Calculated properties

1. WTaS3Se [No. 8], nanosheet, thickness 1 layer: r²SCAN+SOC electronic density of states near the Fermi level (within about 0.2 eV) 0.432 states/eV per atom
2. BiRh2PS2 [No. 4]: WC directional harmonic mean hole mass ⟨1/mh*⟩⁻¹ 0.463 m0, median optical transition energy 2.431 eV
3. Ti4GeSi [P4/mcc], (101) surface, 3.9 Å film: PBEsol electronic density of states near the Fermi level (within about 0.2 eV) 1.499 states/eV per atom
4. LaMg4Ca3(110) slab [No. 123], 13.8-Å-thick slab: r²SCAN+SOC WF 3.12 eV
5. BiRu2O6 [No. 162], neutral Ru vacancy, 27-atom supercell, referenced to the pure elements: optPBE-vdW (remark: doubtful: it includes the strain energy of another functional's geometry) formation energy 3.07 eV
6. PdTiMg [No. 129], Ti-site Nb, on 1 of 8 sublattice sites: r2SCAN electronic density of states near the Fermi level (within about 0.4 eV) 0.530 states/eV per atom
7. Cs5F4Cl [C2/m]: PBEsol volume 29.1 Å³/atom
8. B4P3N [No. 44]: r²SCAN+rVV10 ΔHf -0.23 eV/atom
9. Cu2ZnSiS2Te2 [Fmm2]: M06-SX computed VBM–CBM gap 1.16 eV
10. HfCuNS(11-20) slab [No. 166], 5.4-Å-thick slab: HSE06 valence band maximum below the vacuum level 5.44 eV
11. GaIn3TeSe3 [No. 160]: HSE06+D3(BJ) computed widest DOS gap near the Fermi level EF 0.789 eV, computed HOMO-LUMO energy gap ΔEHL 0.789 eV
12. V [Im-3m], Pb substituting for V, 1 in 54: r2SCAN (remark: doubtful) substitution energy 0.00 eV
13. InCo2Y2 [No. 15]: LDA magnetic moment 0.08 Bohr magnetons per atom
14. V5Ba5O14 [No. 164], vanadium-site Ti (site 2 of 3), on 1 of 5 sublattice sites: PBEsol electronic density of states near the Fermi level (within about 0.4 eV) 0.377 states/eV per atom, spin polarization near the Fermi level 59.45 %, total magnetic moment per cell 3.999 μ_B, maximum site-projected spin moment 1.209 μ_B
15. PdLaGe2 [No. 63]: r²SCAN+D3(BJ) ΔHf -0.90 eV/atom
16. RhCr(100) slab [No. 65], 11.4-Å-thick slab: LDA computed VBM–CBM gap 0.00 eV
17. Au2MgF8 [No. 14]: HISS computed widest DOS gap near the Fermi level EF 5.584 eV, computed HOMO-LUMO energy gap ΔEHL 5.584 eV
18. SnCoTi [No. 194], neutral Co vacancy, 36-atom simulation cell: r2SCAN electronic density of states near the Fermi level (within about 0.4 eV) 0.835 states/eV per atom
19. AlRu4Ti3(100) slab [No. 139], 4.3-Å-thick slab: r²SCAN+D3(BJ)-ATM WF 4.54 eV
20. Cs2NH5(010) slab [No. 8], 10.9-Å-thick slab: LDA valence band maximum below the vacuum level 3.36 eV
21. Y5Zr3N8 [R-3m], neutral Zr vacancy, 32-atom cell: r2SCAN average nearest-neighbor outward relaxation at the defect site 0.184 Å, max. displacement of host atoms 0.207 Å
22. BaCdOPo [P63mc], (11-20) surface, 11.1 Å film: PBEsol E_vac − E_CBM 2.96 eV
23. GaIr2Ca3 [No. 167]: r2SCAN electronic density of states near the Fermi level (within about 0.4 eV) 0.488 states/eV per atom
24. La12AgAu2Zn6Al3 [C2]: PBEsol volume 25.7 Å³/atom
25. Ru6LaBa2Sb6 [No. 69]: TM (remark: doubtful: it includes the strain energy of another functional's geometry) alloy formation enthalpy from the I4/mmm parent compounds BaRu2Sb2 and LaRu2Sb2 12.55 meV atom⁻¹
26. KPrO2 [R-3m]: r2SCAN volume 17.6 Å³/atom [measured: volume 17.83 Å³/atom (diffraction)]
27. Ga3AlAs2Sb2 [Pm], neutral Sb interstitial, 32-atom cell, from the pure elements: LDA (remark: doubtful: it includes the strain energy of another functional's geometry) formation energy 2.39 eV
28. NiRuW2, (100)-cut slab, t_film ≈ 8 Å, surface ∥ parent {110}_tet: HSE06 electronic density of states near the Fermi level (within about 0.2 eV) 0.589 states/eV per atom
29. Sn3TaS4Se4 [No. 6], nanosheet, thickness 1 layer: HISS (remark: doubtful) WF 5.54 eV
30. NaIBr3(001) slab [No. 2], 16.1-Å-thick slab: TM (remark: doubtful: it includes the strain energy of another functional's geometry) surface energy γ 0.09 J/m2
31. RhIr2(001) slab [No. 141], 17.2-Å-thick slab: PBEsol WF 5.45 eV
32. NbMnO4(100) slab [No. 119], 3.9-Å-thick slab: AM05 E_vac − E_CBM 5.21 eV